Computed values

At the r2SCAN level, cubic Ta (Im-3m) (-0.5% equibiaxial strain in (001)) shows a density of states within about 0.2 eV of the Fermi level of 1.250 states/eV per atom, a mean Fermi velocity of 6.212 10⁵ m/s, a Drude plasma energy (mean over directions) of 8.889 eV, a Drude plasma energy (in the basal plane) of 8.936 eV, a Drude plasma energy (along c) of 8.794 eV and a resistivity times mean free path, ρλ (mean over directions) of 4.316 10⁻¹⁶ Ω m². In the lab, unstrained Ta (Im-3m) shows a plasma energy of 7.2 eV (295 K, Drude fit) and a plasma energy of 6.2 eV.

According to PBE, IrCu (P4/mmm) has a density of states within about 0.2 eV of the Fermi level of 1.561 states/eV per atom, a mean Fermi velocity of 3.347 10⁵ m/s, a shear modulus (Hill average) of 71.37 GPa, a Young's modulus (Hill average) of 193.8 GPa, an elastic constant C11 of 353.9 GPa and an elastic constant C12 of 183.9 GPa.

According to PBEsol, Au has a density of states within about 0.2 eV of the Fermi level of 0.283 states/eV per atom, a mean Fermi velocity of 13.39 10⁵ m/s, a shear modulus (Hill average) of 24.87 GPa, a Young's modulus (Hill average) of 71.29 GPa, an elastic constant C11 of 196.7 GPa and an elastic constant C12 of 169.2 GPa. In the lab, it shows a shear modulus of 27 GPa (fcc), a Young's modulus of 78 GPa (fcc), a C11 of 186 GPa (single crystal, 298 K, adiabatic) and a C12 of 157 GPa (fcc, single crystal, 298 K).

At the r2SCAN level, B2 RuTi (Pm-3m) shows a density of states within about 0.2 eV of the Fermi level of 0.227 states/eV per atom, a mean Fermi velocity of 7.584 10⁵ m/s, a Drude plasma energy (mean over directions) of 4.699 eV and a resistivity times mean free path, ρλ (mean over directions) of 16.64 10⁻¹⁶ Ω m².